First-principles data

| compound | space group | system | expt. | theory | remark | volume [Å³/atom] |
|---|---|---|---|---|---|---|
| NbMoS3Se | P3m1 | at 0.5 GPa | - | rev-vdW-DF2 | - | 19.3 |
| titanium monosilicide (TiSi) | Cmmm | - | - | PET-OMAD-S (machine-learned potential) | - | 14.1 |
| Hg2Mg2S3Se | P3m1 | - | - | DFT (r2SCAN) | - | 25.2 |
| GeBi2Sb2Te7 | P-3m1 | -1.2% biaxial strain in the (0001) plane | - | DFT-LDA | - | 30.3 |
| SrZrO3 | Imma | - | SrZrO3 (Pnma): volume = 13.79 Å³/atom (diffraction) | SevenNet-0 (machine-learned potential) | - | 14.4 |
| ordered Sn0.5Si0.5O2 | F-43m | at 1.5 GPa | - | rigid-ion Morse (force field) | - | 22.2 |
| Sn3PbO4 | Cm | - | - | rev-vdW-DF2 | - | 18.2 |
| CuScF4 | R-3m | - | - | DFT (PBE) | - | 12.3 |
| Co3Pd3In2Bi2 | Pmm2 | +1% biaxial strain in the (010) plane | - | DFT (PBEsol) | - | 18.0 |
| CaTaO3 | Pm-3m | - | - | SevenNet-l3i5 (machine-learned potential) | - | 13.0 |
| Sr2TiRuO6 | P4/mmm | at 3 GPa | - | DFT (r2SCAN) | - | 11.9 |
| In2GaAlP4 | P-4m2 | - | - | SCAN | - | 22.7 |
| Co2PtNi9 | P4/mmm | - | - | DFT (PBEsol) | - | 10.8 |
| Al3Nb3N8 | P-6 | at 15 GPa | - | DFT-LDA | - | 12.4 |
| GeSiO4 | I-4 | +0.75% biaxial strain in the (110) plane | - | PET-OMat-S (machine-learned potential) | - | 16.1 |
| CaF2-type nickel disilicide | - | - | volume = 13.17 Å³/atom (diffraction) | DFT (r2SCAN) | - | 13.1 |
| alpha-SnSe | Pnma | -2.4% biaxial strain in the (100) plane | unstrained SnSe (Fm-3m): volume = 27.27 Å³/atom (diffraction) | DFT-LDA | - | 24.7 |
| rutile vanadium dioxide | - | - | volume = 9.77 Å³/atom (diffraction) | DFT (PBE) | - | 10.0 |
| HgSbO2 | R-3m | - | - | DFT (PBE) | doubtful | 22.6 |
| CaAgAs | P-62m | - | volume = 21.32 Å³/atom (diffraction) | DFT (PBE) | - | 21.8 |
| ordered Hf0.25Ti0.75Si2 | C222 | +1% biaxial strain in the (001) plane | - | DFT (PBEsol) | - | 14.6 |
| diamond cubic silicon | Fd-3m | - | volume = 20.02 Å³/atom (298 K, diffraction) | revTPSS | - | 20.1 |
| C5Si | P3m1 | - | - | PET-OMat-S (machine-learned potential) | - | 7.3 |
| TiTaO4 | P-421m | -2.25% biaxial strain in the (001) plane | - | MACE-MPA-0 (machine-learned potential) | - | 11.2 |